First-principles data

HSE06 run on Ag2 F8 Ir1 Li1 (P2/m) finished: sizes of the largest moments within atomic spheres (Ir) = 0.57 μB, sizes of the largest moments within atomic spheres (Ag) = 0.31 μB
HSE06 run on Cl8 Cr1 Cu2 K1 (P-1) finished: sizes of the largest moments within atomic spheres (Cr) = 2.76 μB, sizes of the largest moments within atomic spheres (Cu) = 0.66 μB, sizes of the largest moments within atomic spheres (Cl) = 0.14 μB
HSE06 run on Nd1 O12 Sr3 Ti4 (Pm) (remark: 4f moments left out) finished: sizes of the largest moments within atomic spheres (Ti) = 0.18 μB
HSE06 run on O6 Pb1 Tc2 (R-3m) finished: sizes of the largest moments within atomic spheres (Tc) = 0.93 μB
HSE06 run on RbTi2Br6 (C2/m) finished: sizes of the largest moments within atomic spheres (Ti) = 1.24 μB
HSE06 run on Br6 Cs2 Ga1 V1 (Fm-3m) finished: sizes of the largest moments within atomic spheres (V) = 1.88 μB
HSE06 run on Mo2 O8 P1 (P2_12_12_1) finished: sizes of the largest moments within atomic spheres (Mo) = 0.39 μB
HSE06 run on Ni1 O8 Pb1 Se2 (R-3) finished: sizes of the largest moments within atomic spheres (Ni) = 1.74 μB
HSE06 run on potassium hexachloromolybdate(III) (K3MoCl6) (P2_1/c) finished: sizes of the largest moments within atomic spheres (Mo) = 2.13 μB
HSE06 run on Ba2InTiO6 (Fm-3m) finished: sizes of the largest moments within atomic spheres (O) = 0.18 μB
HSE06 run on Sr4FeOsO8 (Cmmm) finished: sizes of the largest moments within atomic spheres (Fe) = 3.98 μB, sizes of the largest moments within atomic spheres (Os) = 1.36 μB, sizes of the largest moments within atomic spheres (O) = 0.19 μB
HSE06 run on Ca1 Mn1 O8 Se2 (R-3) finished: sizes of the largest moments within atomic spheres (Mn) = 4.32 μB
HSE06 run on Br8 Cd2 Mn1 Na1 (P2/m) finished: sizes of the largest moments within atomic spheres (Mn) = 4.00 μB
HSE06 run on K3Ag2CoF9 (P-1) finished: sizes of the largest moments within atomic spheres (Co) = 3.17 μB, sizes of the largest moments within atomic spheres (Ag) = 0.30 μB, sizes of the largest moments within atomic spheres (F) = 0.18 μB
HSE06 run on O9 Pt1 V3 (C2/c) finished: sizes of the largest moments within atomic spheres (V) = 0.26 μB, sizes of the largest moments within atomic spheres (Pt) = 0.20 μB
HSE06 run on Mn1 O8 Sb1 Ti2 (Cmmm) finished: sizes of the largest moments within atomic spheres (Mn) = 3.36 μB
HSE06 run on Ba2CoMnAl2F14 (C2/c) finished: sizes of the largest moments within atomic spheres (Mn) = 4.25 μB, sizes of the largest moments within atomic spheres (Co) = 2.65 μB
HSE06 run on Cs1 I3 V1 (P6_3/mmc) finished: sizes of the largest moments within atomic spheres (V) = 2.67 μB [observed: ordered moment 1.64 μB (for V, extrapolated to 0 K, by neutron scattering)]
HSE06 run on Ag1 Br6 Ni1 (P-1) finished: sizes of the largest moments within atomic spheres (Ni) = 1.61 μB, sizes of the largest moments within atomic spheres (Ag) = 0.21 μB
HSE06 run on CsRb(O2)Cl (Cm) finished: sizes of the largest moments within atomic spheres (O) = 0.32 μB
HSE06 run on Co3MnO8 (P63mc) finished: sizes of the largest moments within atomic spheres (Mn) = 2.66 μB, sizes of the largest moments within atomic spheres (Co) = 0.91 μB, sizes of the largest moments within atomic spheres (O) = 0.12 μB
HSE06 run on Cs1 F6 Pt1 (R-3m) finished: sizes of the largest moments within atomic spheres (Pt) = 0.45 μB
HSE06 run on Cu1 F7 Hf1 K1 (Cmcm) finished: sizes of the largest moments within atomic spheres (Cu) = 0.82 μB
HSE06 run on ZnCo(HPO3)2·5H2O (P-1) finished: sizes of the largest moments within atomic spheres (Co) = 2.63 μB